Crystal  Space group  experimental value  Theory  Remark  Formation enthalpy [eV/atom]
hexagonal lithium monoboride  P6<sub>3</sub>/mmc  -  GGA-PBEsol  -  -0.14
trigonal Hf<sub>3</sub>TaAl<sub>2</sub>C<sub>2</sub>  P3m1  -  r2SCAN+SOC  -  -0.76
orthorhombic LuMoN<sub>3</sub>  Ama2  -  BLYP  doubtful: it includes the strain energy of another functional's geometry  -1.11
HfNi4Ga  Cmmm  -  SevenNet-0 (machine-learned potential)  -  -0.41
KHg2InSe4  I222  -  PET-OMat-S+D3(BJ) (machine-learned potential)  -  -0.52
hexagonal ZrPtGa  P6<sub>3</sub>/mmc  -  r2SCAN+SOC  -  -0.99
cubic IrPS  P2<sub>1</sub>3  -  r2SCAN-L  -  -0.80
tetragonal YCuRh<sub>2</sub>C  P4/mmm  -  LDA  doubtful: it includes the strain energy of another functional's geometry  -0.22
cubic Li<sub>2</sub>NaZnF<sub>6</sub>  Fm-3m  -  GGA-PBEsol  -  -2.14
tetragonal Zn<sub>5</sub>In<sub>2</sub>S<sub>8</sub>  I-4m2  -  LDA  doubtful: it includes the strain energy of another functional's geometry  -0.83
tetragonal ordered Ti<sub>0.5</sub>Zr<sub>0.5</sub>NbSi  I4mm  -  r2SCAN+SOC  -  -0.69
rhombohedral Si<sub>2</sub>CGe  R3m  -  HSE  -  0.35
tetragonal CuAu<sub>2</sub>AsSe<sub>4</sub>  I-42m  -  r²SCAN  -  0.00
hexagonal caesium dichloroiodide  P6<sub>3</sub>/mmc  CsICl2 (R-3m): formation enthalpy = -511 kJ/mol (powder, reaction calorimetry with aqueous silver nitrate)  SCAN+rVV10  -  -1.39
rhombohedral P<sub>2</sub>Te<sub>2</sub>S  R-3m  -  MACE-MPA-0 (machine-learned potential)  doubtful: it includes the strain energy of another functional's geometry  0.20
In7N2P4As  R3m  -  HSE  -  -0.05
monoclinic Al<sub>3</sub>BN<sub>2</sub>Sb<sub>2</sub>  Cm  -  r²SCAN  -  -0.29
tetragonal SrZn<sub>2</sub>GeSi  I4mm  -  PET-OMat-S (machine-learned potential)  -  -0.34
monoclinic Hf<sub>5</sub>Se  C2/m  -  GGA-PBEsol  -  -0.22
Li2ZrO3  Cmmm  Li2ZrO3 (C2/c): formation enthalpy = -1762.3 kJ/mol, or -3.0442 eV/atom (298 K)  WC  -  -2.89
rhombohedral ordered Cd<sub>0.4</sub>Hg<sub>0.6</sub>S<sub>0.2</sub>Se<sub>0.8</sub>  R3m  -  GGA-PBEsol  -  -0.35
hexagonal ScAgAl  P-6m2  -  GGA-PBEsol  -  -0.41
hexagonal Mg<sub>6</sub>CuGa<sub>2</sub>  P-62m  -  optB88-vdW  doubtful: it includes the strain energy of another functional's geometry  -0.14
ZrSc7Sn4  I-42m  -  r²SCAN  -  -0.66